## ZnMg3CsPAs2 (No. 25), (010) biaxial strain, ε∥ = -1.5%, ε⊥ = 0
r2SCAN+rVV10 results
energy at which optical absorption first reaches 10 per micrometre: 2.743 eV
spectral reflectance at 589 nm: 27.48 %
RI at 589 nm: 3.197
optical extinction coefficient at a wavelength of 589 nm: 0.136
RI at 193 nm: 1.211
optical extinction coefficient at a wavelength of 193 nm: 2.131

## GaBiS2 (R-3m)
MACE-MPA-0 (machine-learned potential) results
min. optical phonon freq. at Γ (imag. as negative): 26.88 cm-1

## PbBa4O5 (No. 87)
MACE-MPA-0 (machine-learned potential) results
heat of formation: -2.30 eV/atom

## VCu7 (Fm-3m)
PBEsol+SOC results
net magnetization: 0.36 μ_B/atom

## PtP (No. 166), biaxially strained by -3% in the (0001) plane
DFT (PBEsol) results
electronic DOS in a window of about ±0.2 eV centered on the Fermi energy: 0.582 states/eV per atom
average Fermi velocity: 5.457 10⁵ m/s
ΔE vs. the undeformed cell: 17.22 meV atom⁻¹
mean in-plane normal stress in the tension-positive convention: -4.467 GPa

## beta-MoB
DFT (r2SCAN) results
a: 3.146 Å
unit-cell edge length b: 8.495 Å
cell length c: 3.083 Å
theoretical density: 8.606 g/cm^3
mean NN distance: 2.082 Å
smallest first-neighbour distance of boron: 1.847 Å
experiment: a = 3.142, b = 8.496, c = 3.072 Å (on the paper's own axes), density = 8.4 g/cm³ (β)

## V2N (I41/amd)
hybrid DFT (HSE06) results
remark: doubtful: it includes the strain energy of another functional's geometry
heat of formation: -0.92 eV/atom
experiment: V2N (P-31m): formation enthalpy = -264.5 kJ/mol (298 K)

## GaLuB2O6 (No. 148)
DFT (PBEsol) results
remark: without LO-TO splitting
maximum zone-center phonon frequency (no LO-TO splitting): 1226 cm-1